Q: What does hybrid DFT (HSE06) give for Cd₈Mg₂SSeTe₈ (P1) (P = 3 GPa)?
A: The calculated smallest direct gap is 1.889 eV.

Task: estimate the DFT-PBEsol result for AlBaO₄Pr (I4mm).
Answer: largest spin moment on one atom 1.901 μB

Task: estimate the DFT (r2SCAN) result for PdAg (P21/m) (on the lattice of AuAg).
Answer: density of states within about 0.2 eV of the Fermi level 0.450 states/eV per atom, mean Fermi velocity 5.779 10⁵ m/s, shear modulus (Hill average) 27.42 GPa, Young's modulus (Hill average) 74.21 GPa, Poisson's ratio (Hill average) 0.353 and longitudinal speed of sound in a polycrystal 3.438 km/s

Q: What does mBEEF give for Cd₄P₂RbSb (R3̄m)?
A: The volume is 27.7 Å³ per atom.

Q: What does DFT-PBEsol give for nickel trialuminide (Pmmm) (remark: without LO-TO splitting)?
A: The top optical phonon is 377 cm⁻¹.

Task: estimate the PET-OMat-S (machine-learned potential) result for Rb3NbSeTe3 (R3m).
Answer: elastic constant C11 12.24 GPa, elastic constant C12 8.62 GPa, elastic constant C13 7.53 GPa, elastic constant C33 19.58 GPa and elastic constant C44 4.72 GPa

Task: estimate the DFT (r2SCAN) result for CaRb₂SnTe₄ (I4̄2m).
Answer: elastic constant C33 44.34 GPa, elastic constant C44 5.83 GPa, Poisson's ratio (Hill average) 0.295, longitudinal speed of sound in a polycrystal 2.427 km/s, transverse speed of sound in a polycrystal 1.310 km/s and elastic Debye temperature 128.4 K

Q: What does hybrid DFT (HSE06) give for Pd₂Sn₃ (P6₃/mmc)?
A: The volume is 21.4 Å³ per atom.

Q: What does PBEsol+DMFT give for MgCu2WN4 (I-42m)?
A: The largest lasting moment of a d shell in the paramagnet is 0.025 μB, the largest instantaneous moment of a d shell is 0.489 μB and the mass enhancement of the quasiparticles is 1.014.

Task: estimate the vdW-DF2 result for In₃Pd₂ (P3̄m1) (ε_biax = -2% in the (101̄0) plane).
Answer: calculated band gap 0.00 eV

Task: estimate the MVS result for O₄S (C2/c).
Answer: largest spin moment on one atom 0.459 μB

Q: What does DFT (r2SCAN) give for NaCl-type scandium monoselenide (ε_biax = -1.5% in the (111) plane)?
A: The volume is 20.2 Å³ per atom.
As measured, unstrained ScSe (Fm-3m) has a volume of 20.09 Å³/atom (diffraction).

Task: estimate the PET-OMat-S (machine-learned potential) result for Mg₃STe₃Zn (R3m).
Answer: bulk modulus 39 GPa

Task: estimate the hybrid DFT (HSE06) result for AsCu₃S₄ (P4̄3m) (+2% uniaxial strain parallel to [001]).
Answer: density of states within about 0.2 eV of the Fermi level 0.101 states/eV per atom

Task: estimate the hybrid DFT (HSE06) result for Cd₂MgO₄Sn (Imm2) (remark: doubtful: it includes the strain energy of another functional's geometry).
Answer: energy of formation -1.26 eV per atom

Task: estimate the DFT (LDA) result for InAlPSb (P21/m).
Answer: density of states within about 0.2 eV of the Fermi level 0.338 states/eV per atom